DFT results

With PBE, we obtain for ordered Al0.5Ga0.5BN2 (#38) a calculated E_gap of 3.1 eV. With PW91, we obtain for HfTiSi2 (Pmn21) (remark: doubtful: it includes the strain energy of another functional's geometry) an E_f of -0.8 eV/atom. With LDA, we obtain for an ordered Ge0.5Si0.5O2(1 0 0) slab (#65) (9.1 Å film) an ionization potential of 8.2 eV. With PBEsol, we obtain for CdHg3Mg2S6 (#8) a longitudinal wave velocity of the polycrystalline aggregate of 3.860 km/s, a shear sound speed (polycrystalline) of 1.740 km/s and a Θ_D (elastic) of 201.8 K. Calculations on a hexagonal NbSi2(0001) slab (13.2 Å film) with RPBE yield a work function of 3.9 eV. As measured, NbSi2 (P6222) has a work function of 4.34 eV. With MS2, we obtain for H2Sr (#225) a volume of 17 Å3/atom. In the lab, H2Sr (Pnma) shows a volume of 14.93 Å³/atom (293 K, diffraction). Calculations on Pb substituting for As in SrInAl2As (P3m1) (1 in 6) with PBEsol yield a substitutional energy of 0.9 eV. With PBEsol, we obtain for an As2BeGe(11-20) slab (#160) (5.7 Å film) a ⟨d_NN⟩ of 2.279 Å, a film thickness (nucleus to nucleus) of 4.277 Å and a minimum distance between any two atoms of 2.187 Å. Calculations on a neutral vacancy on the W sublattice (site 1 of 4) in MoN3W2 (#156) (48-atom cell) with r²SCAN yield a DOS near E_F (about ±0.4 eV) of 0.586 states/eV per atom. Calculations on BiSb3Se6 (Cm) with r2SCAN+D3(BJ) (remark: doubtful: the gap is so narrow that the bands may be inverted) yield a harmonic mean of the directional hole effective masses of 0.241 m0. Calculations on a neutral Zr-on-Sr antisite in O6SnSr2Zr (#87) (30-atom cell) with RPBE yield a calculated largest spacing between adjacent energy levels near the Fermi level of 2.423 eV and a calculated gap between the highest occupied and lowest unoccupied levels of 0.000 eV. With PBEsol, we obtain for a neutral vacancy on the Zn sublattice (site 1 of 3) in ordered Mg0.5Zn0.5Se (#156) (36-atom cell, from the pure elements) a ΔE_f of 3.6 eV. Calculations on the (11-20) surface of LaY (R3m) (7.4 Å film) with PBE yield a DOS near E_F (about ±0.2 eV) of 1.670 states/eV per atom. With PBEsol, we obtain for a neutral Ni-on-Co antisite in CoNiSi4 (R-3m) (24-atom cell) an average displacement of first-nearest-neighbor atoms away from the defect site of 0.027 Å and a max. displacement of host atoms of 0.027 Å. With PBE, we obtain for an ordered Ta0.5Nb0.5Ru(1 1 0) slab (#123) (6.5 Å film) a surface energy σ of 2.4 J/m2. Calculations on LiPSe4Zn (#82) with rev-vdW-DF2 yield a harmonic mean of the directional hole effective masses of 0.685 m0. With r²SCAN, we obtain for a P substitutional on C (next to 3 Nb and 3 Zr) in C4Nb3Zr (#166) (25% P) a DOS near E_F (about ±0.4 eV) of 0.393 states/eV per atom. Calculations on an ordered Ge0.25Si0.75(1 0 0) slab (#42) (9.7 Å film, hydrogen-capped) with PBEsol yield a film thickness t between the outermost non-hydrogen atom centers of 7.777 Å and a smallest separation between two non-hydrogen atoms of 2.337 Å. With PET-MAD-S 1.6 (machine-learned potential), we obtain for an AgAl3Cu(11-20) slab (#156) (6.4 Å film) a surface energy σ of 1.0 J/m2. Calculations on CGa2S (#160) with PBEsol yield a unit-cell edge length a of 3.468 Å and a lattice constant c of 18.27 Å. With PBEsol, we obtain for ordered SrAl0.5Ga0.5SiH (#6) a calculated E_gap of 0.2 eV. Calculations on a sheet of ScSbSeTe2 (R3m) (2 layers) with PBE+D3(BJ) (remark: doubtful) yield a work function of 5.6 eV. Calculations on ordered Ta0.5Nb0.5Co2 (#164) with PBE yield a DOS near E_F (about ±0.4 eV) of 1.472 states/eV per atom, a spin polarization P close to the Fermi level of -9.06 % and a highest spin moment of any atom of 0.805 μB. Calculations on a Cd substitutional on Li in ordered Na0.75Li0.25I (#215) (1 in 4) with PBEsol yield a unit-cell edge length a of 6.926 Å, a ⟨d⟩ from the doped site to its 4 NNs of 3.100 Å and a ΔV_atom/V_atom of 2.216 %. Calculations on the (11-20) surface of CuPt-ordered Ga2AsSb (R3m) (6.4 Å film) with optB88-vdW yield an ionization potential of 4.9 eV. Calculations on a (0001)-oriented slab of N4Si3 (about 7 Å thick, with P for the outermost N) with LDA yield a calculated minimum vertical band gap of 1.724 eV. Calculations on the (110) surface of zinc-blende SiGe (F-43m) (7.9 Å film, hydrogen-capped) with BLYP yield an E_vac − E_CBM of 3.1 eV. With PBEsol, we obtain for an ilmenite NaO3Sb(11-20) slab (5.3 Å film) (remark: doubtful: the cells may differ in a second way, such as a distortion that only some of them made, so their differences needn't come from the stated change) an E_vac − E_CBM of 4.5 eV. With PBE, we obtain for Zn2SSe (P3m1) (under -3% of biaxial strain in the (0001) plane) a unit-cell edge length a of 3.830 Å and a lattice constant c of 6.598 Å. With PBEsol, we obtain for a neutral Nb-on-Ta antisite in C2Nb2TaTi (#156) (24-atom cell) a DOS near E_F (about ±0.4 eV) of 0.604 states/eV per atom. With PBEsol, we obtain for a Pt substitutional on Ni in AlCuNi (#156) (1 in 9) (remark: doubtful: it includes the strain energy of another functional's geometry) a substitutional energy of -0.8 eV. With r2SCAN+D3(BJ), we obtain for a sheet of 2H-LaBr2 (P63/mmc) (1 layer) a DOS near E_F (about ±0.2 eV) of 1.464 states/eV per atom.